Relaxed structures from a DFT study of C on O's site in ZrSiO4 (I41/amd)

They can include metastable forms and reference structures, such as a clean host or a free molecule. Learned potentials proposed many of the starting structures, and made any amorphous part.

A periodic cell (CO63Si16Zr16, charge +3, net moment 1 μB), relaxed in DD-RSH-CAM with forces of up to 0.39 eV/Å left:
96
Lattice="6.6226 -6.6226 5.988 6.6226 6.6226 5.988 -6.6226 -6.6226 5.988" pbc="T T T"
O -1.242 -1.754 2.72
O 1.181 -1.606 2.662
Si -0.015 -1.632 3.761
Zr 3.407 1.57 3.916
O 3.29 -2.869 4.155
O 3.288 -0.463 4.219
O 0 -0.389 4.813
O 0.036 -2.829 4.858
Zr 0.024 -4.937 5.258
Si 3.28 -1.693 5.26
O -4.561 -5.138 5.691
O 4.529 -4.962 5.704
O -2.119 -4.909 5.733
O 2.108 -4.932 5.67
O 4.565 1.613 5.736
O 2.161 1.624 5.757
O 4.5 -1.69 6.315
O 2.102 -1.679 6.36
Zr 6.54 -1.56 6.606
Si -3.353 -5.06 6.731
Zr 0.038 -1.658 6.75
Si 3.3 -4.978 6.761
Si 3.366 1.631 6.832
Zr 6.609 4.865 6.771
O 6.904 -3.616 7.088
O -0.012 -6.154 7.156
O -0.003 -3.735 7.182
O 6.677 0.423 7.204
O 6.622 2.82 7.178
C 6.185 -6.097 7.457
O -3.714 -3.737 7.748
O 3.193 -6.192 7.829
O -3.292 -6.139 7.906
O 3.347 -3.8 7.879
O 3.361 0.42 7.881
O 3.347 2.844 7.883
Zr -3.324 -8.29 8.226
Si -0.033 -4.953 8.233
Zr 3.301 -8.304 8.259
Si 7.946 -3.634 8.275
Zr 3.309 -1.669 8.286
Si 6.64 1.634 8.28
O 5.684 -5.609 8.392
O 1.192 -8.254 8.639
O -1.229 -8.242 8.638
O 5.456 -1.645 8.622
O -1.16 -1.617 8.677
O 1.233 -1.64 8.699
O 7.867 -2.054 8.808
O 1.161 -4.962 9.341
O -1.237 -4.918 9.312
O 7.864 1.652 9.326
O 7.919 -4.709 9.44
O 5.444 1.643 9.369
Si -0.02 -8.245 9.697
Zr 3.152 -5 9.713
Si 6.529 -1.706 9.802
Si 0.039 -1.623 9.785
Zr 3.322 1.645 9.775
Zr 9.946 1.69 9.755
O 10.043 -2.88 10.134
O 9.925 -0.452 10.147
O 3.232 -9.499 10.228
O 3.311 -7.072 10.163
O 3.321 -2.887 10.17
O 3.346 -0.467 10.172
O -0.034 -9.439 10.779
O -0.034 -7.026 10.777
O 0.005 -2.869 10.821
O 6.452 -2.93 10.834
O 6.674 -0.473 10.8
O -0.003 -0.438 10.884
Zr -0.009 -11.544 11.223
Si 3.31 -1.671 11.248
Si 9.944 -1.683 11.23
Si 3.284 -8.264 11.268
Zr 0.027 -4.933 11.265
Zr 6.724 -4.97 11.372
O 4.56 -4.981 11.53
O 2.125 -4.965 11.652
O 4.521 -8.287 12.339
O 2.1 -1.653 12.327
O 8.709 -1.733 12.274
O 4.514 -1.627 12.326
O 11.131 -1.647 12.336
O 2.103 -8.164 12.381
Si 3.387 -4.932 12.675
Zr 6.616 -1.637 12.746
O 6.642 -6.168 13.183
O 6.643 -3.767 13.179
O 3.394 -6.126 13.789
O 3.371 -3.741 13.766
Zr 3.481 -8.108 14.239
Si 6.642 -4.964 14.271
O 5.424 -4.965 15.329
O 7.849 -4.966 15.333

A periodic cell (CO63Si16Zr16, charge +1, net moment 1 μB), relaxed in DD-RSH-CAM with forces of up to 0.18 eV/Å left:
96
Lattice="6.6226 -6.6226 5.988 6.6226 6.6226 5.988 -6.6226 -6.6226 5.988" pbc="T T T"
O -1.007 -1.109 2.578
O 1.302 -1.761 2.679
Zr 3.292 1.654 3.742
Si 0.15 -1.554 3.759
O 3.368 -2.88 4.17
O 3.32 -0.455 4.162
O -0.085 -2.804 4.737
O 0.12 -0.385 4.849
Zr -0.016 -4.946 5.222
Si 3.339 -1.666 5.235
O -2.13 -4.957 5.649
O 2.099 -4.95 5.649
O 4.527 1.641 5.649
O -4.557 -5.005 5.654
O 4.523 -5.007 5.651
O 2.112 1.687 5.676
O 2.118 -1.679 6.297
O 4.543 -1.664 6.32
Zr 6.703 4.786 6.597
Si -3.342 -4.974 6.73
Si 3.311 -4.963 6.728
Zr 6.637 -1.695 6.748
Zr 0.008 -1.626 6.732
Si 3.325 1.666 6.736
O -0.007 -6.152 7.128
O 6.604 -3.987 7.115
O -0.011 -3.734 7.127
O 6.628 0.383 7.159
O 6.572 2.792 7.156
C 6.205 -6.671 7.729
O -3.349 -6.181 7.809
O 3.31 -6.169 7.811
O -3.328 -3.762 7.803
O 3.316 -3.756 7.803
O 3.319 0.453 7.808
O 3.34 2.873 7.819
Zr -3.268 -8.289 8.232
Zr 3.246 -8.255 8.21
Si -0.015 -4.945 8.208
Zr 3.321 -1.659 8.219
Si 6.612 1.59 8.234
Si 6.527 -4.989 8.377
O -1.188 -8.266 8.647
O 5.434 -1.702 8.645
O 7.832 -1.696 8.635
O -1.202 -1.628 8.637
O 1.217 -1.626 8.623
O 1.218 -8.268 8.651
O -1.221 -4.978 9.287
O 1.19 -4.973 9.289
O 5.406 1.625 9.308
O 7.815 1.65 9.311
O 7.804 -4.911 9.363
O 5.366 -4.763 9.463
Si 0.006 -8.279 9.727
Si 0.012 -1.633 9.695
Si 6.637 -1.648 9.728
Zr 9.913 1.644 9.732
Zr 3.316 1.651 9.72
Zr 3.281 -4.944 9.759
O 3.387 -9.454 10.107
O 3.311 -7.058 10.139
O 3.299 -2.853 10.14
O 9.941 -2.871 10.144
O 3.338 -0.442 10.132
O 9.945 -0.462 10.16
O 0.016 -2.889 10.72
O 0.004 -9.495 10.798
O 0.01 -7.087 10.811
O 6.659 -2.812 10.848
O 0.024 -0.443 10.805
O 6.627 -0.417 10.779
Zr -0.021 -11.572 11.133
Si 3.33 -8.268 11.216
Zr -0.021 -5.018 11.188
Si 9.952 -1.674 11.233
Si 3.341 -1.645 11.207
Zr 6.618 -4.901 11.287
O 2.074 -4.959 11.653
O 4.497 -4.983 11.695
O 2.106 -8.316 12.278
O 4.528 -8.242 12.299
O 2.133 -1.665 12.277
O 11.14 -1.732 12.328
O 4.543 -1.646 12.289
O 8.731 -1.636 12.309
Si 3.279 -4.977 12.742
Zr 6.622 -1.618 12.705
O 6.622 -6.152 13.152
O 6.618 -3.727 13.155
O 3.259 -6.186 13.816
O 3.295 -3.766 13.811
Zr 3.32 -8.287 14.22
Si 6.618 -4.944 14.213
O 5.41 -4.955 15.286
O 7.828 -4.932 15.283

A periodic cell (CO63Si16Zr16, net moment 2 μB), relaxed in DD-RSH-CAM with forces of up to 0.19 eV/Å left:
96
Lattice="6.6226 -6.6226 5.988 6.6226 6.6226 5.988 -6.6226 -6.6226 5.988" pbc="T T T"
O -1.22 -1.708 2.67
O 1.22 -1.707 2.67
Si 0 -1.659 3.726
Zr 3.31 1.661 3.754
O 3.325 -2.87 4.166
O 3.306 -0.447 4.16
O 0 -2.858 4.823
O 0 -0.433 4.788
Zr 0 -4.958 5.248
Si 3.314 -1.656 5.235
O -4.541 -4.976 5.66
O -2.118 -4.968 5.663
O 2.118 -4.969 5.663
O 4.542 -4.976 5.66
O 4.527 1.648 5.661
O 2.111 1.651 5.683
O 2.104 -1.654 6.306
O 4.523 -1.652 6.311
Si -3.33 -4.969 6.737
Si 3.33 -4.969 6.737
Zr 0 -1.654 6.714
Zr 6.623 -1.65 6.73
Si 3.323 1.65 6.745
Zr 6.623 4.856 6.665
O 6.623 2.802 7.146
O 0 -6.168 7.152
O 0 -3.756 7.154
O 6.623 -3.712 7.154
O 6.623 0.414 7.167
C 6.622 -6.29 7.304
O -3.342 -6.172 7.819
O 3.342 -6.172 7.819
O -3.32 -3.757 7.807
O 3.32 -3.757 7.806
O 3.326 0.443 7.82
O 3.322 2.858 7.82
Zr -3.326 -8.281 8.229
Zr 3.326 -8.281 8.229
Si 0 -4.963 8.23
Zr 3.313 -1.659 8.228
Si 6.623 1.619 8.242
Si 6.623 -4.815 8.328
O -1.211 -8.274 8.647
O 1.212 -8.274 8.647
O -1.21 -1.663 8.628
O 1.211 -1.663 8.628
O 5.413 -1.654 8.665
O 7.832 -1.653 8.665
O -1.21 -4.975 9.303
O 1.21 -4.975 9.303
O 5.416 1.644 9.316
O 7.83 1.644 9.316
O 5.407 -4.819 9.39
O 7.838 -4.82 9.39
Si 0 -8.28 9.715
Zr 3.313 -4.961 9.741
Si 0 -1.665 9.697
Si 6.623 -1.636 9.74
Zr 3.318 1.652 9.731
Zr 9.927 1.652 9.732
O 3.317 -7.069 10.148
O 3.306 -2.863 10.145
O 9.94 -2.863 10.145
O 3.308 -0.448 10.149
O 9.938 -0.448 10.149
O 3.297 -9.492 10.154
O 0 -9.491 10.785
O 0 -7.076 10.797
O 0 -2.891 10.758
O 6.623 -2.825 10.84
O 0 -0.454 10.761
O 6.622 -0.423 10.807
Zr 0 -11.584 11.169
Si 3.309 -8.278 11.223
Zr 0 -4.999 11.213
Si 3.315 -1.658 11.222
Si 9.931 -1.658 11.222
Zr 6.623 -4.942 11.259
O 2.096 -4.975 11.648
O 4.512 -4.971 11.671
O 2.1 -8.274 12.3
O 4.518 -8.277 12.295
O 2.106 -1.687 12.29
O 11.139 -1.688 12.29
O 4.519 -1.647 12.302
O 8.727 -1.646 12.302
Si 3.3 -4.973 12.733
Zr 6.623 -1.64 12.723
O 6.623 -6.177 13.138
O 6.623 -3.754 13.146
O 3.297 -6.18 13.808
O 3.3 -3.765 13.808
Zr 3.31 -8.282 14.216
Si 6.623 -4.969 14.208
O 5.415 -4.967 15.284
O 7.83 -4.968 15.284

A periodic cell (CO63Si16Zr16, charge -1, net moment 1 μB), relaxed in DD-RSH-CAM with forces of up to 0.19 eV/Å left:
96
Lattice="6.6226 -6.6226 5.988 6.6226 6.6226 5.988 -6.6226 -6.6226 5.988" pbc="T T T"
O -1.234 -1.733 2.689
O 1.235 -1.733 2.689
Si 0 -1.66 3.721
Zr 3.3 1.66 3.75
O 3.329 -2.867 4.167
O 3.308 -0.446 4.161
O 0 -2.857 4.828
O 0 -0.438 4.789
Zr 0 -4.962 5.246
Si 3.315 -1.654 5.235
O -4.504 -4.951 5.649
O 4.504 -4.951 5.649
O -2.097 -4.973 5.673
O 2.098 -4.973 5.673
O 2.108 1.65 5.682
O 4.519 1.65 5.66
O 2.104 -1.655 6.301
O 4.516 -1.644 6.318
Si -3.315 -4.967 6.739
Si 3.315 -4.967 6.739
Zr 0 -1.661 6.708
Zr 6.623 -1.656 6.733
Si 3.32 1.65 6.745
Zr 6.623 4.941 6.684
C 6.622 -6.224 7.146
O 6.623 2.813 7.147
O 0.001 -6.18 7.162
O 0.001 -3.767 7.154
O 6.624 -3.645 7.229
O 6.623 0.422 7.171
O -3.333 -6.173 7.817
O 3.334 -6.173 7.818
O -3.313 -3.756 7.811
O 3.313 -3.756 7.811
O 3.327 0.44 7.815
O 3.317 2.859 7.817
Zr -3.331 -8.282 8.231
Zr 3.332 -8.282 8.231
Si 0 -4.972 8.236
Zr 3.317 -1.657 8.229
Si 6.623 1.634 8.24
Si 6.623 -4.882 8.287
O -1.213 -1.692 8.61
O 1.214 -1.692 8.61
O -1.21 -8.283 8.655
O 1.211 -8.283 8.655
O 5.405 -1.63 8.681
O 7.841 -1.63 8.681
O -1.215 -4.977 9.3
O 1.216 -4.977 9.3
O 5.415 1.648 9.318
O 7.832 1.648 9.318
O 5.408 -4.85 9.382
O 7.838 -4.851 9.382
Si 0 -8.283 9.732
Zr 3.323 -4.962 9.738
Si 0 -1.697 9.679
Si 6.623 -1.637 9.743
Zr 3.303 1.655 9.736
Zr 9.944 1.655 9.736
O 3.316 -7.068 10.149
O 3.311 -2.863 10.15
O 9.935 -2.863 10.15
O 3.294 -9.489 10.155
O 3.303 -0.448 10.152
O 9.943 -0.448 10.152
O 0 -2.916 10.74
O 0.001 -0.482 10.712
O 0 -9.473 10.818
O 0 -7.059 10.792
O 6.623 -2.831 10.837
O 6.623 -0.428 10.818
Si 3.308 -8.277 11.223
Zr 0 -4.98 11.227
Zr 6.623 -4.95 11.24
Si 3.318 -1.657 11.225
Si 9.928 -1.657 11.225
Zr 0 -11.631 11.251
O 2.104 -4.973 11.648
O 4.515 -4.972 11.67
O 2.108 -8.266 12.306
O 4.519 -8.278 12.289
O 2.116 -1.682 12.297
O 11.13 -1.682 12.297
O 4.525 -1.648 12.302
O 8.721 -1.648 12.302
Si 3.304 -4.972 12.733
Zr 6.623 -1.653 12.733
O 6.623 -6.187 13.135
O 6.623 -3.765 13.149
O 3.297 -6.182 13.804
O 3.306 -3.764 13.805
Zr 3.307 -8.28 14.217
Si 6.623 -4.983 14.22
O 5.397 -4.986 15.267
O 7.849 -4.986 15.267

A periodic cell (CO63Si16Zr16, charge +6), relaxed in HSE06 with forces of up to 0.20 eV/Å left:
96
Lattice="6.6226 -6.6226 5.988 6.6226 6.6226 5.988 -6.6226 -6.6226 5.988" pbc="T T T"
O -1.203 -1.619 2.58
O 1.197 -1.641 2.611
Si -0.01 -1.661 3.701
Zr 3.449 1.35 3.918
O 3.334 -2.986 4.107
O 3.333 -0.602 4.203
O 0.005 -2.889 4.776
O -0.019 -0.456 4.791
Zr -0.086 -4.935 5.28
Si 3.307 -1.842 5.26
O 2.58 -5.033 5.545
O -4.6 -5.082 5.695
O 4.575 1.589 5.708
O -2.151 -4.851 5.765
O 2.138 1.527 5.768
O 4.532 -1.849 6.323
O 2.091 -1.732 6.326
O 5.162 -4.907 6.683
Zr 0.037 -1.671 6.725
Zr 6.58 -1.536 6.666
Zr 6.603 4.771 6.737
Si -3.404 -4.984 6.8
Si 3.363 1.6 6.807
Si 3.381 -5.014 6.894
O 0.015 -6.138 7.147
O 0.068 -3.744 7.13
O 6.668 0.419 7.177
O 6.623 2.81 7.169
O 6.817 -3.809 7.597
C 5.784 -4.548 7.819
O 3.37 2.831 7.846
O 3.226 -6.256 7.868
O -3.25 -6.179 7.868
O 3.184 -3.78 7.89
O 3.389 0.393 7.872
Zr -3.319 -8.318 8.199
Zr 3.291 -8.34 8.231
Si -0.006 -4.932 8.235
Zr 3.256 -1.664 8.282
Si 6.61 1.614 8.268
O 7.859 -1.77 8.615
O 5.403 -1.57 8.587
O -1.222 -8.297 8.672
O 1.195 -8.302 8.686
O -1.218 -1.703 8.686
O 1.193 -1.564 8.695
O 5.402 -4.92 8.922
Si 8.112 -3.463 9.041
O 1.171 -4.993 9.343
O -1.236 -4.883 9.292
O 5.414 1.619 9.366
O 7.814 1.59 9.35
O 8.031 -5.037 9.459
Zr 9.859 1.629 9.546
Zr 3.203 -5.004 9.734
Si 6.54 -1.573 9.694
Zr 3.362 1.63 9.727
Si -0.019 -8.294 9.755
Si -0.008 -1.624 9.78
O 3.273 -9.534 10.148
O 3.35 -7.09 10.139
O 9.548 -2.959 10.075
O 3.327 -2.871 10.148
O 9.96 -0.508 10.057
O 3.324 -0.428 10.191
O 6.868 -3.071 10.301
O -0.067 -7.059 10.81
O 0.025 -2.877 10.818
O -0.001 -9.507 10.869
O 6.596 -0.501 10.856
O -0.06 -0.418 10.926
Zr 0.175 -11.577 10.964
Si 3.3 -8.304 11.204
Zr 6.724 -5.091 11.229
Zr 0.034 -4.961 11.215
Si 3.315 -1.665 11.24
Si 9.827 -1.692 11.184
O 4.579 -4.956 11.491
O 2.11 -4.976 11.613
O 11.092 -1.767 12.206
O 4.535 -8.343 12.292
O 2.083 -8.241 12.283
O 4.557 -1.699 12.297
O 8.645 -1.676 12.294
O 2.085 -1.648 12.311
Si 3.387 -4.935 12.602
Zr 6.609 -1.596 12.84
O 6.597 -3.746 13.034
O 6.562 -6.198 13.122
O 3.377 -6.16 13.686
O 3.332 -3.763 13.715
O 2.84 -10.331 13.832
Zr 3.456 -8.146 14.105
Si 6.586 -4.94 14.134
O 7.844 -4.943 15.197
O 5.419 -4.958 15.307

A periodic cell (CO63Si16Zr16, charge +6), relaxed in DD-RSH-CAM with forces of up to 0.22 eV/Å left:
96
Lattice="6.6226 -6.6226 5.988 6.6226 6.6226 5.988 -6.6226 -6.6226 5.988" pbc="T T T"
O 1.19 -1.663 2.61
O -1.197 -1.635 2.58
Si -0.01 -1.667 3.699
Zr 3.451 1.337 3.928
O 3.336 -2.977 4.108
O 3.33 -0.61 4.2
O -0.005 -2.884 4.781
O -0.007 -0.462 4.78
Zr -0.12 -4.934 5.28
Si 3.309 -1.84 5.259
O 2.634 -5.027 5.553
O -4.604 -5.065 5.689
O 4.573 1.581 5.713
O -2.174 -4.855 5.769
O 2.151 1.52 5.774
O 4.529 -1.836 6.316
O 2.099 -1.739 6.325
O 5.17 -4.889 6.702
Zr 0.04 -1.675 6.72
Zr 6.58 -1.536 6.662
Zr 6.6 4.749 6.734
Si -3.427 -4.975 6.804
Si 3.368 1.598 6.811
Si 3.41 -5.007 6.906
O 0.012 -6.131 7.141
O 0.046 -3.754 7.131
O 6.668 0.415 7.186
O 6.62 2.792 7.169
O 6.818 -3.812 7.611
C 5.789 -4.535 7.829
O 3.372 2.823 7.848
O -3.272 -6.167 7.866
O 3.247 -6.244 7.876
O 3.197 -3.784 7.901
O 3.389 0.401 7.879
Zr -3.322 -8.321 8.195
Zr 3.292 -8.336 8.231
Si -0.006 -4.936 8.234
Zr 3.256 -1.659 8.288
Si 6.61 1.606 8.271
O 7.857 -1.783 8.614
O 5.412 -1.576 8.587
O -1.214 -8.29 8.671
O 1.187 -8.296 8.682
O -1.214 -1.691 8.681
O 1.185 -1.585 8.69
O 5.403 -4.902 8.921
Si 8.126 -3.453 9.053
O 1.168 -4.99 9.337
O -1.226 -4.91 9.295
O 5.416 1.617 9.365
O 7.804 1.594 9.356
O 8.048 -5.015 9.48
Zr 9.851 1.637 9.548
Zr 3.205 -5.002 9.742
Si 6.543 -1.588 9.69
Zr 3.358 1.635 9.723
Si -0.017 -8.296 9.752
Si -0.01 -1.631 9.774
O 3.277 -9.524 10.147
O 3.344 -7.096 10.135
O 9.544 -2.945 10.074
O 9.949 -0.512 10.052
O 3.328 -2.855 10.151
O 3.315 -0.43 10.194
O 6.879 -3.074 10.289
O -0.058 -7.072 10.811
O 0.013 -2.877 10.816
Zr 0.172 -11.581 10.947
O 0.001 -9.503 10.86
O 6.589 -0.522 10.851
O -0.049 -0.429 10.909
Si 3.301 -8.299 11.201
Zr 6.734 -5.097 11.235
Zr 0.038 -4.972 11.212
Si 3.311 -1.659 11.242
Si 9.821 -1.687 11.181
O 4.57 -4.96 11.497
O 2.116 -4.972 11.61
O 11.08 -1.763 12.201
O 4.528 -8.329 12.288
O 2.094 -8.235 12.28
O 2.087 -1.656 12.311
O 4.54 -1.687 12.305
O 8.65 -1.669 12.293
Si 3.383 -4.933 12.602
Zr 6.609 -1.593 12.845
O 6.601 -3.755 13.031
O 6.577 -6.192 13.116
O 3.369 -6.148 13.687
O 3.327 -3.767 13.714
O 2.83 -10.326 13.836
Zr 3.457 -8.132 14.098
Si 6.587 -4.942 14.128
O 7.835 -4.945 15.193
O 5.426 -4.962 15.292

A periodic cell (CO63Si16Zr16, charge +6), relaxed in HSE06 with forces of up to 0.29 eV/Å left:
96
Lattice="6.6226 -6.6226 5.988 6.6226 6.6226 5.988 -6.6226 -6.6226 5.988" pbc="T T T"
O -1.196 -1.615 2.581
O 1.207 -1.637 2.615
Si -0.003 -1.662 3.704
Zr 3.447 1.355 3.918
O 3.34 -3.002 4.134
O 3.344 -0.607 4.202
O 0.019 -2.893 4.775
O -0.02 -0.456 4.795
Zr -0.027 -4.936 5.278
Si 3.309 -1.839 5.266
O 2.458 -5.03 5.555
O -4.582 -5.091 5.688
O 4.578 1.592 5.709
O -2.128 -4.849 5.765
O 2.14 1.536 5.77
O 4.532 -1.845 6.33
O 2.09 -1.716 6.327
O 5.093 -4.887 6.639
Zr 0.038 -1.669 6.729
Zr 6.58 -1.536 6.662
Zr 6.61 4.778 6.742
Si -3.383 -4.991 6.792
Si 3.367 1.603 6.81
Si 3.311 -5.006 6.886
O 0.087 -3.741 7.136
O 0.01 -6.142 7.153
O 6.658 0.422 7.171
O 6.62 2.814 7.168
O 6.809 -3.841 7.552
C 5.743 -4.55 7.785
O 3.209 -6.258 7.856
O -3.239 -6.184 7.868
O 3.146 -3.774 7.888
O 3.393 0.395 7.875
O 3.38 2.832 7.853
Zr -3.312 -8.321 8.203
Zr 3.297 -8.34 8.236
Si -0.009 -4.931 8.236
Zr 3.256 -1.659 8.282
Si 6.608 1.616 8.264
O 7.853 -1.789 8.605
O 5.402 -1.571 8.589
O -1.22 -8.305 8.674
O 1.202 -8.294 8.69
O -1.219 -1.702 8.698
O 1.193 -1.549 8.7
O 5.369 -4.918 8.896
Si 8.104 -3.481 9.012
O -1.243 -4.867 9.288
O 7.827 1.587 9.325
O 1.166 -5.005 9.35
O 5.428 1.617 9.375
O 8.028 -5.046 9.451
Zr 9.861 1.628 9.55
Zr 3.201 -5.005 9.736
Si 6.541 -1.582 9.695
Zr 3.375 1.632 9.736
Si -0.015 -8.291 9.754
Si -0.005 -1.613 9.789
O 3.363 -7.085 10.14
O 9.558 -2.951 10.064
O 3.322 -2.874 10.148
O 9.957 -0.498 10.074
O 3.277 -9.531 10.152
O 3.336 -0.43 10.192
O 6.866 -3.089 10.278
O -0.075 -7.056 10.809
O 0.038 -2.873 10.821
O 0.009 -9.501 10.868
O 6.619 -0.509 10.855
O -0.057 -0.412 10.941
Zr 0.178 -11.566 10.976
Si 3.306 -8.299 11.207
Zr 6.727 -5.091 11.24
Zr 0.031 -4.96 11.216
Si 3.321 -1.668 11.24
Si 9.832 -1.699 11.187
O 4.584 -4.951 11.493
O 2.109 -4.978 11.62
O 11.099 -1.776 12.207
O 4.538 -8.348 12.299
O 2.085 -8.229 12.282
O 4.565 -1.705 12.295
O 8.65 -1.692 12.297
O 2.095 -1.648 12.316
Si 3.392 -4.937 12.604
Zr 6.615 -1.594 12.847
O 6.605 -3.744 13.04
O 6.567 -6.196 13.128
O 3.388 -6.16 13.693
O 3.333 -3.766 13.723
O 2.828 -10.342 13.822
Zr 3.453 -8.149 14.111
Si 6.588 -4.938 14.143
O 7.848 -4.941 15.204
O 5.42 -4.956 15.315

A periodic cell (CO63Si16Zr16, charge +5, atomic moments summing to 0.6 μB), relaxed in HSE06 with forces of up to 0.20 eV/Å left:
96
Lattice="6.6226 -6.6226 5.988 6.6226 6.6226 5.988 -6.6226 -6.6226 5.988" pbc="T T T"
O -1.2 -1.636 2.595
O 1.206 -1.635 2.625
Si -0.005 -1.665 3.711
Zr 3.445 1.42 3.91
O 3.333 -2.971 4.134
O 3.337 -0.567 4.198
O 0.02 -2.896 4.782
O -0.02 -0.466 4.81
Zr -0.012 -4.941 5.278
Si 3.299 -1.799 5.26
O 2.422 -4.999 5.56
O -4.571 -5.087 5.679
O 4.576 1.609 5.71
O -2.119 -4.85 5.764
O 2.134 1.556 5.763
O 4.517 -1.802 6.329
O 2.081 -1.698 6.325
O 5.034 -4.878 6.532
Zr 0.032 -1.666 6.74
Zr 6.56 -1.56 6.676
Zr 6.607 4.801 6.747
Si -3.377 -4.995 6.781
Si 3.36 1.616 6.807
Si 3.34 -4.979 6.864
O 0.091 -3.743 7.139
O 0.019 -6.145 7.158
O 6.661 0.423 7.166
O 6.628 2.823 7.173
O 6.783 -3.785 7.553
C 5.876 -4.855 7.714
O 3.186 -6.243 7.83
O -3.226 -6.176 7.867
O 3.15 -3.756 7.885
O 3.373 0.407 7.872
O 3.367 2.843 7.855
Zr -3.311 -8.303 8.211
Zr 3.299 -8.317 8.234
Si 0.015 -4.933 8.242
Zr 3.264 -1.659 8.283
Si 6.604 1.616 8.26
O 7.848 -1.797 8.603
O 5.395 -1.523 8.599
O -1.218 -8.304 8.682
O 1.203 -8.295 8.696
O -1.219 -1.702 8.702
O 1.196 -1.56 8.699
O 5.355 -5.033 8.872
Si 7.985 -3.539 8.875
O -1.224 -4.87 9.29
O 7.826 1.586 9.322
O 8.023 -5.063 9.437
O 1.191 -5.001 9.352
O 5.425 1.616 9.374
Zr 9.866 1.64 9.566
Zr 3.263 -4.996 9.707
Si 6.541 -1.593 9.696
Zr 3.355 1.64 9.738
Si -0.013 -8.295 9.764
Si -0.001 -1.624 9.788
O 3.363 -7.084 10.14
O 9.61 -2.937 10.06
O 9.953 -0.482 10.089
O 3.277 -9.524 10.16
O 6.835 -3.115 10.245
O 3.334 -2.867 10.153
O 3.333 -0.425 10.196
O -0.07 -7.059 10.814
O 0.039 -2.874 10.83
O 0.006 -9.505 10.874
O 6.632 -0.525 10.862
O -0.048 -0.424 10.933
Zr 0.145 -11.583 11.056
Si 3.303 -8.293 11.215
Zr 6.718 -5.093 11.222
Zr 0.052 -4.964 11.219
Si 3.325 -1.662 11.245
Si 9.841 -1.705 11.186
O 4.595 -4.951 11.508
O 2.126 -4.975 11.617
O 11.103 -1.756 12.22
O 4.532 -8.346 12.311
O 2.084 -8.225 12.292
O 4.57 -1.698 12.299
O 8.654 -1.703 12.296
O 2.099 -1.641 12.324
Si 3.394 -4.938 12.613
Zr 6.623 -1.599 12.854
O 6.567 -6.191 13.141
O 6.604 -3.744 13.056
O 3.387 -6.159 13.706
O 3.338 -3.76 13.731
O 2.825 -10.35 13.815
Zr 3.439 -8.159 14.14
Si 6.588 -4.938 14.17
O 7.833 -4.944 15.239
O 5.41 -4.956 15.336

A periodic cell (CO63Si16Zr16, charge +4), relaxed in HSE06 with forces of up to 0.25 eV/Å left:
96
Lattice="6.6226 -6.6226 5.988 6.6226 6.6226 5.988 -6.6226 -6.6226 5.988" pbc="T T T"
O 1.191 -1.588 2.641
O -1.214 -1.654 2.676
Si 0.008 -1.633 3.764
Zr 3.407 1.561 3.897
O 3.299 -2.891 4.15
O 3.285 -0.468 4.21
O 0.029 -2.847 4.833
O 0.013 -0.385 4.813
Zr 0.034 -4.943 5.247
Si 3.28 -1.705 5.255
O 2.132 -4.93 5.649
O -4.577 -5.151 5.68
O 4.605 -5.001 5.748
O -2.104 -4.913 5.711
O 2.154 1.635 5.74
O 4.577 1.607 5.719
O 4.515 -1.705 6.304
O 2.092 -1.691 6.358
Zr 6.544 -1.574 6.621
Si -3.343 -5.078 6.71
Si 3.317 -4.983 6.751
Zr 0.036 -1.652 6.757
Si 3.37 1.632 6.814
Zr 6.617 4.831 6.769
O -0.005 -6.161 7.141
O 6.857 -3.737 7.094
O 0.007 -3.724 7.172
O 6.682 0.41 7.188
O 6.626 2.832 7.171
O -3.701 -3.743 7.727
O 3.206 -6.211 7.815
O -3.276 -6.156 7.893
C 6.01 -5.964 7.932
O 3.358 -3.796 7.871
O 3.355 0.412 7.865
O 3.368 2.854 7.868
Zr -3.309 -8.295 8.223
Zr 3.279 -8.309 8.247
Si -0.033 -4.952 8.22
Si 7.953 -3.663 8.25
Zr 3.307 -1.672 8.272
Si 6.645 1.623 8.269
O -1.232 -8.246 8.634
O 1.204 -8.248 8.633
O 5.448 -1.639 8.602
O -1.163 -1.594 8.698
O 1.239 -1.61 8.717
O 5.472 -5.459 8.801
O 7.856 -2.068 8.761
O 1.162 -4.964 9.335
O -1.243 -4.911 9.301
O 7.877 1.653 9.311
O 7.909 -4.753 9.409
O 5.44 1.638 9.353
Si -0.016 -8.236 9.691
Zr 3.152 -4.991 9.725
Zr 9.94 1.677 9.732
Si 6.526 -1.707 9.787
Si 0.041 -1.595 9.809
Zr 3.346 1.638 9.751
O 10.033 -2.889 10.115
O 9.921 -0.446 10.144
O 3.253 -9.508 10.206
O 3.315 -7.066 10.161
O 3.32 -2.896 10.163
O 3.353 -0.458 10.165
O -0.013 -9.448 10.771
O -0.039 -7.024 10.782
O 0.012 -2.862 10.835
O 6.453 -2.944 10.812
O 6.693 -0.465 10.782
O 0.001 -0.411 10.948
Zr 0.016 -11.51 11.141
Zr 0.021 -4.948 11.247
Si 3.311 -1.672 11.241
Si 9.95 -1.688 11.223
Si 3.29 -8.272 11.261
Zr 6.722 -4.966 11.36
O 4.566 -4.985 11.531
O 2.108 -4.963 11.652
O 4.531 -8.296 12.341
O 2.088 -1.656 12.32
O 8.711 -1.744 12.274
O 4.526 -1.629 12.317
O 11.155 -1.642 12.324
O 2.085 -8.198 12.366
Si 3.384 -4.939 12.671
Zr 6.618 -1.635 12.733
O 6.644 -6.172 13.172
O 6.646 -3.748 13.163
O 3.383 -6.142 13.784
O 3.372 -3.741 13.764
Zr 3.476 -8.126 14.236
Si 6.641 -4.954 14.244
O 5.424 -4.953 15.319
O 7.854 -4.945 15.317
